Formula; Symmetry; Case; Theory; Remark; Result; experimental value
Ni8CuRhAl10; I4/mmm; -; DFT (PBEsol); -; density of states N(E) averaged over approximately EF ± 0.4 eV 0.424 states/eV per atom; -
Fe8S4TeSe3; I4mm, No. 107; -; rev-vdW-DF2; -; density of states N(E) averaged over approximately EF ± 0.4 eV 0.777 states/eV per atom; -
IrRhCoCu; P3m1, No. 156; uudd state; r2SCAN meta-GGA; -; "density of states N(E) averaged over approximately EF ± 0.4 eV 1.165 states/eV per atom; highest spin moment of any atom 1.973 Bohr magnetons"; -
Cr5NiTe8; P2/m, No. 10; -; OFR2; -; "density of states N(E) averaged over approximately EF ± 0.4 eV 0.449 states/eV per atom; spin polarisation near the Fermi level 15.62 %; highest spin moment of any atom 3.563 Bohr magnetons"; -
Sn3Ti2Se7Te3; P3m1, No. 156; -; rSCAN; -; density of states N(E) averaged over approximately EF ± 0.4 eV 0.342 states/eV per atom; -
TaW3Mo4Ru4Pt4; Immm; -; HSE06 hybrid DFT; -; density of states N(E) averaged over approximately EF ± 0.4 eV 0.461 states/eV per atom; -
FeCo3; Pmmn, No. 59; -; DFT (PBEsol); doubtful: the run may have ended in a false, metastable or unconverged electronic or spin state; "density of states N(E) averaged over approximately EF ± 0.4 eV 1.576 states/eV per atom; spin polarisation near the Fermi level -0.54 %; highest spin moment of any atom 2.323 Bohr magnetons"; -
CrPt12Sn3; P4/mmm, No. 123; at the lattice parameters of CrNi12Sn3; DFT (PBEsol); -; "density of states N(E) averaged over approximately EF ± 0.4 eV 0.509 states/eV per atom; spin polarisation near the Fermi level 42.47 %; highest spin moment of any atom 2.249 Bohr magnetons"; -
ZrTi7Au2Ag2; I4mm; +2.25% biaxial strain in the (001) plane, other dimensions held; LAK; -; density of states N(E) averaged over approximately EF ± 0.4 eV 0.641 states/eV per atom; -
ZnVAlO4; Imma, No. 74; spin polarisation off; BEEF-vdW; -; density of states N(E) averaged over approximately EF ± 0.4 eV 0.629 states/eV per atom; -
IrIn2; Fddd; -0.75% uniaxial strain along [100]; DFT (PBEsol); -; "density of states N(E) averaged over approximately EF ± 0.4 eV 0.529 states/eV per atom; energy difference ΔE with respect to the unstrained lattice 0.516 meV per atom; uniaxial tensile stress (negative in compression) -1.032 GPa"; -
CdI2-type ferrous bromide; P-3m1, No. 164; up-up-down spin configuration; rVV10+SOC; doubtful: the run may have ended in a false, metastable or unconverged electronic or spin state; "density of states N(E) averaged over approximately EF ± 0.4 eV 1.236 states/eV per atom; ΔE vs. the FM-start solution 101.2 meV per Fe atom"; -
In2GaAs3; C2/m; +1% biaxial strain in the (001) plane; TASK; -; density of states N(E) averaged over approximately EF ± 0.4 eV 0.265 states/eV per atom; -
NbTe2; P63/mmc; +1% biaxial strain in the (0001) plane; rev-vdW-DF2; -; "density of states N(E) averaged over approximately EF ± 0.4 eV 0.668 states/eV per atom; energy difference ΔE with respect to the unstrained lattice 1.842 meV per atom; average in-plane stress (σxx + σyy)/2 (tensile > 0) 1.241 GPa"; -
Mo3VS8; P-6m2, No. 187; under 4.5 GPa; SOGGA11; doubtful: the run may have ended in a false, metastable or unconverged electronic or spin state; "density of states N(E) averaged over approximately EF ± 0.4 eV 0.222 states/eV per atom; highest spin moment of any atom 0.000 Bohr magnetons"; -
L10 PtCo; -; -; SCAN; not the ground state; "density of states N(E) averaged over approximately EF ± 0.4 eV 0.645 states/eV per atom; highest spin moment of any atom 2.114 Bohr magnetons"; ordered moment 1.7 μB (for Co, on a powder)
FeCuAl; P4/nmm; spins parallel; HSE06 hybrid DFT; -; "density of states N(E) averaged over approximately EF ± 0.4 eV 0.267 states/eV per atom; spin polarisation near the Fermi level -16.49 %; highest spin moment of any atom 2.631 Bohr magnetons"; -
Bi3RuMn2O9; C2/m, No. 12; -; r2SCAN meta-GGA; -; "density of states N(E) averaged over approximately EF ± 0.4 eV 0.247 states/eV per atom; spin polarisation near the Fermi level -5.22 %; highest spin moment of any atom 3.788 Bohr magnetons"; -
Zr4Pt7Ge6; Im-3m, No. 229; under 5 GPa; r2SCAN meta-GGA; -; density of states N(E) averaged over approximately EF ± 0.4 eV 0.691 states/eV per atom; -
HfV2SnS8; P2/m, No. 10; spin polarisation off; rVV10; -; "density of states N(E) averaged over approximately EF ± 0.4 eV 0.696 states/eV per atom; relative energy vs. FM start 101.5 meV per V atom"; -
VPd; P4/mmm, No. 123; -; TM; -; density of states N(E) averaged over approximately EF ± 0.4 eV 0.999 states/eV per atom; -
HfTi3V8N4; I4mm, No. 107; -; r2SCAN meta-GGA; -; density of states N(E) averaged over approximately EF ± 0.4 eV 0.781 states/eV per atom; -
CrAu2Ni; I-4m2, No. 119; uniaxial [110] strain of -3.6%; DFT (PBEsol); -; "density of states N(E) averaged over approximately EF ± 0.4 eV 0.869 states/eV per atom; highest spin moment of any atom 3.123 Bohr magnetons; uniaxial tensile stress (negative in compression) -9.885 GPa"; -
Hf3Ta2NbN6; P3m1, No. 156; -; AM05; -; density of states N(E) averaged over approximately EF ± 0.4 eV 0.285 states/eV per atom; -